formula, space group, method, result, experimental value
cubic Cs2NaLuF6, Fm-3m, r2SCAN+rVV10, density 5.45 g/cm³; energy above competing phases -33 meV/atom; cohesive energy 4.87 eV/atom, -
tetragonal PON, P41, DFT-HSE06, calculated least direct gap 7.24 eV, -
monoclinic RbAu2Br7, C2, r2SCAN+rVV10, volume 33.0 Å³/atom, -
orthorhombic K2HfSe3, Cmcm, DFT-PBE, formation energy -1.34 eV/atom, -
orthorhombic KAuO2, Pmmm, DFT-r2SCAN, volume 16.0 Å³/atom, volume 15.75 Å³/atom (diffraction)
CaIrSn3, P3121, DFT-PBE, density 7.97 g/cm³; energy above competing phases 137 meV/atom; cohesive energy 4.09 eV/atom; states at Fermi level 0.47 per eV per atom, -
calcite-type BaCO3, -, DFT-r2SCAN, volume 17.1 Å³/atom, BaCO3 (Pnma): volume 15.19 Å³/atom (diffraction)
rhombohedral double perovskite Ba2BiSbO6, -, DD-r2SCANH with spin-orbit coupling, calculated band gap 3.27 eV, -